Simulation summary

MACE-MPA-0+D3(BJ) (machine-learned potential) run on SiS2-type beryllium chloride, biaxial ε_∥ = +1%, (100) plane (remark: without LO-TO splitting) finished: highest zone-center phonon frequency = 664 cm-1
PBE run on Au₂LiKS₂ (space group Amm2, #38), biaxial ε_∥ = +0.8%, (001) plane (remark: without LO-TO splitting) finished: highest zone-center phonon frequency = 321 cm-1
PET-OMAD-S (machine-learned potential) run on B1 indium nitride (remark: without LO-TO splitting) finished: highest zone-center phonon frequency = 296 cm-1; vs lab value: InN (F-43m): highest zone-centre phonon = 457 cm⁻¹ (film, Raman scattering)
PBE run on BC₂N (space group P222₁, #17), biaxial ε_∥ = -1.6%, (010) plane (remark: without LO-TO splitting) finished: highest zone-center phonon frequency = 1256 cm-1
MACE-MPA-0+D3(BJ) (machine-learned potential) run on SnCe₂O₆ (space group P-3m1, #164) (remark: without LO-TO splitting) finished: highest zone-center phonon frequency = 532 cm-1
PBE run on MoTiS4 (space group Cmmm) (remark: without LO-TO splitting) finished: highest zone-center phonon frequency = 421 cm-1
BLYP run on TaBiPb₂O₆ (space group P4/mmm, #123) (remark: without LO-TO splitting) finished: highest zone-center phonon frequency = 728 cm-1
GFN1-xTB (tight binding) run on Ga₂In₃AsN₆ (space group P3m1, #156) (remark: without LO-TO splitting) finished: highest zone-center phonon frequency = 540 cm-1
MACE-MPA-0 (machine-learned potential) run on B₂NP (space group R3m, #160) (remark: without LO-TO splitting) finished: highest zone-center phonon frequency = 767 cm-1
r2SCAN run on Si₃Ge₅ (space group Pmm2, #25), biaxial ε_∥ = -0.75%, (100) plane (remark: without LO-TO splitting) finished: highest zone-center phonon frequency = 479 cm-1
MACE-MPA-0 (machine-learned potential) run on Pb2ZrHfO6 (space group Amm2) (remark: without LO-TO splitting) finished: highest zone-center phonon frequency = 737 cm-1
PBEsol run on GaScSb₂ (space group P3m1, #156) (remark: without LO-TO splitting) finished: highest zone-center phonon frequency = 230 cm-1
PBEsol run on ZrHfN₂F₂ (space group P-4m2, #115), +1% strain applied along the [110] axis (remark: without LO-TO splitting) finished: highest zone-center phonon frequency = 653 cm-1
PET-OMat-S (machine-learned potential) run on ceria (CeO₂), +2% strain applied along the [110] axis (remark: without LO-TO splitting) finished: highest zone-center phonon frequency = 419 cm-1; vs lab value: unstrained CeO2 (fluorite, Fm-3m): highest zone-centre phonon = 465 cm⁻¹
PBE+D3(BJ) run on MoWSe₄ (space group P-6m2, #187), biaxial ε_∥ = +2.4%, (0001) plane (remark: without LO-TO splitting) finished: highest zone-center phonon frequency = 341 cm-1
PBE run on PtK₂C₂ (space group P-3m1, #164), shear strain of +3.6% between the [11-20] and [1-100] directions (remark: without LO-TO splitting) finished: highest zone-center phonon frequency = 1782 cm-1; vs lab value: unstrained PtK2C2 (P-3m1): highest zone-centre phonon = 1840 cm⁻¹ (powder, Raman)
PET-OMAD-S+D3(BJ) (machine-learned potential) run on Bi₂Mg₂Ba (space group P-3m1, #164) (remark: without LO-TO splitting) finished: highest zone-center phonon frequency = 229 cm-1
PBEsol run on zinc-blende aluminum phosphide (space group F-43m, #216), biaxial ε_∥ = -2%, (001) plane (remark: without LO-TO splitting) finished: highest zone-center phonon frequency = 451 cm-1; vs lab value: unstrained AlP (F-43m): zone-centre TO phonon = 54.6 meV (300 K)
PET-OMat-S (machine-learned potential) run on potassium tantalate (space group Pm-3m, #221), biaxial ε_∥ = -2%, (001) plane (remark: without LO-TO splitting) finished: highest zone-center phonon frequency = 580 cm-1; vs lab value: unstrained KTaO3 (cubic perovskite, Pm-3m): highest zone-centre phonon = 838 cm⁻¹ (232 K, infrared reflectance)
PET-OMat-S (machine-learned potential) run on Ta₂Nb₃V₂C₇ (space group R3m, #160) (remark: without LO-TO splitting) finished: highest zone-center phonon frequency = 655 cm-1
SevenNet-l3i5 (machine-learned potential) run on Pb₂SrTeO₆ (space group Fm-3m, #225) (remark: without LO-TO splitting) finished: highest zone-center phonon frequency = 747 cm-1
PBEsol run on Cd2STe (space group P3m1) (remark: without LO-TO splitting) finished: highest zone-center phonon frequency = 258 cm-1
MACE-MPA-0 (machine-learned potential) run on Mn₂SeSO₈ (space group Amm2, #38) (remark: without LO-TO splitting) finished: highest zone-center phonon frequency = 1094 cm-1
SevenNet-l3i5+D3(BJ) (machine-learned potential) run on NbTaSb₂ (space group Imm2, #44) (remark: doubtful: it relaxed to a cell whose proportions differ from the given one's by over 8%; without LO-TO splitting) finished: highest zone-center phonon frequency = 226 cm-1
GFN1-xTB (tight binding) run on SnGe (space group F-43m) (remark: without LO-TO splitting) finished: highest zone-center phonon frequency = 229 cm-1
WC run on InAlSb2 (space group P-4m2), at 8 GPa (remark: without LO-TO splitting) finished: highest zone-center phonon frequency = 353 cm-1
PBEsol run on YNaAsBr (space group P4/mmm, #123), -3% (001) biaxial strain, out-of-plane dimension fixed (remark: without LO-TO splitting) finished: highest zone-center phonon frequency = 226 cm-1
PET-OMat-S (machine-learned potential) run on PtCo5Si3 (space group Amm2) (remark: without LO-TO splitting) finished: highest zone-center phonon frequency = 466 cm-1
MACE-MPA-0 (machine-learned potential) run on In₂NiCo (space group P4/mmm, #123) (remark: without LO-TO splitting) finished: highest zone-center phonon frequency = 169 cm-1
MACE-MPA-0 (machine-learned potential) run on ReTiSr₂O₆ (space group Fm-3m, #225) (remark: without LO-TO splitting) finished: highest zone-center phonon frequency = 731 cm-1
PET-OMAD-S (machine-learned potential) run on W₂AlLiO₈ (space group P2, #3) (remark: without LO-TO splitting) finished: highest zone-center phonon frequency = 920 cm-1
SevenNet-0 (machine-learned potential) run on Co2NiSi6 (space group P-3m1), -3.6% biaxial strain in the (0001) plane, other dimensions held (remark: without LO-TO splitting) finished: highest zone-center phonon frequency = 458 cm-1